DFT results

[HSE06 hybrid DFT] orthorhombic Li2O (lithium oxide) in Pnma, No. 62, (001) surface, film thickness 14.6 Å: calculated band gap = 3.91 eV [experiment: bulk Li2O (Fm-3m): band gap 8.0 eV]
[HSE06 hybrid DFT] monoclinic YSi (yttrium monosilicide) in P21/m, No. 11: calculated band gap = 0.00 eV [experiment: YSi (Cmcm): band gap 0 eV (metallic, no gap)]
[HSE06 hybrid DFT] orthorhombic GaCo2Y2 in Cmmm, No. 65, (100) surface, film thickness 5.6 Å: calculated band gap = 0.00 eV
[HSE06 hybrid DFT] hexagonal CaRbCO3F in P-6m2, No. 187, (11-20) surface, film thickness 5.1 Å: calculated band gap = 5.31 eV
[r²SCAN+D4] tetragonal SrS3 (strontium trisulfide) in P-421m, No. 113: calculated band gap = 1.92 eV
[PBEsol+DMFT] MnAl5 in P-62m, (10-10) surface, 4.0 Å film: calculated band gap = 0.00 eV
[r²SCAN+SOC] monoclinic Nb4Ta2CN5 in C2/m, No. 12, (100) surface, film thickness 16.9 Å: calculated band gap = 0.00 eV
[HSE06 hybrid DFT] orthorhombic GaHg2CsSe4 in I222, No. 23: calculated band gap = 2.38 eV
[DFT (PBEsol)] orthorhombic SrRuO3 (SRO) in Imma, No. 74: calculated band gap = 0.00 eV [experiment: SrRuO3 (Pnma): band gap 0 eV (a metal, no gap)]
[HSE06 hybrid DFT] hexagonal NbB2 (niobium diboride) in P63/mmc, No. 194: calculated band gap = 0.00 eV [experiment: NbB2 (P6/mmm): band gap 0 eV (a metal, no gap)]
[HSE06 hybrid DFT] tetragonal Ag5La4Ca in P4/mmm, No. 123, (110) surface, film thickness 7.8 Å: calculated band gap = 0.00 eV
[vdW-DF-cx] LaYCd6 in P4/mmm: calculated band gap = 0.00 eV
[DFT (PBEsol)] tetragonal PtV7 in I4/mmm, No. 139: calculated band gap = 0.00 eV
[PBEsol+DMFT] CrIr4, (110) film, about 8 Å thick ({210} on the underlying cubic axes): calculated band gap = 0.00 eV
[HSE06 hybrid DFT] monoclinic Bi2PbTe2Se2 in P2/m, No. 10: calculated band gap = 0.80 eV
[HSE06 hybrid DFT] hexagonal SnCaLi in P-6m2, No. 187, (11-20) surface, film thickness 4.9 Å: calculated band gap = 0.00 eV
[HSE12] AlTa3, film with its surfaces parallel to the (010) planes, slab thickness of about 10 Å, indexed in the ordered cell, Al atoms nearest the surface replaced with In: calculated band gap = 0.00 eV
[PBEsol+DMFT] cubic MoNb2Ti in Fm-3m, No. 225: calculated band gap = 0.00 eV
[HISS] tetragonal V4N3 in I4/mmm, No. 139, (100) surface, film thickness 10.1 Å: calculated band gap = 0.00 eV
[HSE06 hybrid DFT] monoclinic Cu4Ni3Hf2 in C2/m, No. 12, (001) surface, film thickness 6.0 Å: calculated band gap = 0.00 eV
[rev-vdW-DF2+U] tetragonal Mn2HoSi2 in I4/mmm, No. 139: calculated band gap = 0.00 eV
[HSE06 hybrid DFT] SnAuAs, film with its surfaces parallel to the (11-20) planes, slab thickness of about 8 Å, indexed in the ordered cell, Au atoms nearest the surface replaced with Hg: calculated band gap = 0.00 eV
[DFT (PBEsol)] monoclinic Pd8TeSe in C2, No. 5: calculated band gap = 0.00 eV
[HSE06 hybrid DFT] tetragonal Ag5Sc4Mg in P4/mmm, No. 123, (101) surface, film thickness 9.8 Å: calculated band gap = 0.00 eV